r²SCAN+SOC gives Rh4PdAl5 in P4/mmm a DOS near E_F (about ±0.4 eV) of 0.286 states/eV per atom.

LDA gives N_Se (site 2 of 3) in TiMo3S5Se3 in Cm (substitution level 1/6) a DOS near E_F (about ±0.4 eV) of 0.389 states/eV per atom.

r2SCAN gives a neutral Mn-on-Pt antisite (next to 2 Mn and 10 Pt) in MnPt8 in I4/mmm (27-atom cell) a mean outward NN displacement Δr around the defect of -0.022 Å and a maximum atomic displacement in the host lattice of 0.087 Å.

r²SCAN+SOC gives the (11-20) surface of YScSe2 in R3m (3.8 Å film) (remark: doubtful: it includes the strain energy of another functional's geometry) a surface energy γ of 0.83 J m-2.

r2SCAN predicts that NiAgAl3 in R3m has a cell length a of 2.830 Å and a unit-cell edge length c of 32.22 Å.

PET-MAD-S 1.6 (machine-learned potential) predicts that ZnInSiN3 in Cc has a compression modulus of 176 GPa.

optB88-vdW predicts that Cd_Sb in Sc4BiSb2 in I-42d (substitution level 1/8) (remark: doubtful: it includes the strain energy of another functional's geometry) has a ΔE_sub of 1.82 eV.

EV93 predicts that Cl substituting for S (site 4 of 4) in In3GaS4Te2 in Cm (1 in 12) has a DOS near E_F (about ±0.4 eV) of 0.105 states/eV per atom.

WC predicts that AuSn4Sb(010) in C2/c (8.7 Å thick film) (remark: doubtful: it includes the strain energy of another functional's geometry) has a surface energy γ of 0.61 J m-2.

MACE-MPA-0 (machine-learned potential) predicts that the (100) surface of alpha-Sr2VO4 in I4/mmm (7.6 Å film) has a surface energy γ of 0.83 J m-2.

HSE06 predicts that TlHfS2F(100) in P21/m (15.0 Å thick film) has a mean NN distance of 2.390 Å, a slab thickness between the outermost nuclei of 14.14 Å and a minimum distance between any two atoms of 1.893 Å.

r²SCAN+rVV10 gives tungsten tetrachloride in C2/m a cell length a of 11.73 Å, a lattice constant b of 6.435 Å and a unit-cell edge length c of 8.112 Å. In experiments on it, a = 11.782, b = 6.475, c = 8.062 Å (single crystal, single-crystal X-ray diffraction, on the paper's own axes).